Compound & Space group & System & Theory & Remark & ΔE$_f$ [eV per atom] & lab value \\
\hline
wurtzite ZnS & - & initial structure: wurtzite & RPBE & doubtful: it includes the strain energy of another functional's geometry & -0.75 & ZnS (β, F-43m): formation enthalpy = -203 kJ/mol \\
h-MgO & P63/mmc & - & SevenNet-0 (machine-learned potential) & - & -2.67 & MgO (rock salt, Fm-3m): formation enthalpy = -146 kcal/mol, or -3.17 eV/atom \\
paraelectric LiNbO3 & R-3c & - & rSCAN & doubtful: it includes the strain energy of another functional's geometry & -2.84 & LiNbO3 (rhombohedral, R3c): formation enthalpy = -1342 kJ/mol (powder, 298 K, oxide melt solution calorimetry with thermochemical cycle) \\
CuCd2ZnO4 & P3m1 & - & PBE+D3(BJ) & doubtful: it includes the strain energy of another functional's geometry & -0.88 & - \\
β-Sb2Te3 & C2/m & - & DFT-LDA & doubtful: it includes the strain energy of another functional's geometry & -0.06 & Sb2Te3 (rhombohedral, R-3m): formation enthalpy = -56.5 kJ/mol (298 K) \\
ScGe2SbTe5 & P3m1 & - & DFT-LDA & - & -0.41 & - \\
Y$_3$Al$_2$InN$_6$ & No. 157 & - & LAK & - & -1.26 & - \\
CoCu & P4/nmm & - & SCAN & doubtful: it includes the strain energy of another functional's geometry & 0.06 & - \\
Sr$_3$NbTi$_2$O$_9$ & No. 123 & - & DFT (PBEsol) & doubtful: it includes the strain energy of another functional's geometry & -3.15 & - \\
NaLiGe2 & C2 & - & PET-OMAD-S (machine-learned potential) & - & -0.08 & - \\
TiWO5 & Pmn21 & - & DFT (PBE) & doubtful: it includes the strain energy of another functional's geometry & -2.42 & - \\
Sn4Ge3C & P-43m & - & LAK & doubtful: it includes the strain energy of another functional's geometry & 0.44 & - \\
rutile-type SiO$_2$ & - & - & DFT (PBE) & doubtful: it includes the strain energy of another functional's geometry & -2.58 & formation enthalpy = -874.4 kJ/mol (stishovite, 298 K) \\
B2 CdAu & Pm-3m & - & r2SCAN meta-GGA & - & -0.20 & formation enthalpy = -37.8 kJ/mol \\
rock-salt SnP & No. 225 & - & PBE+D3(BJ) & - & -0.07 & - \\
CrTi$_3$ZrN$_5$ & No. 107 & - & PET-OMat-S (machine-learned potential) & - & -1.48 & - \\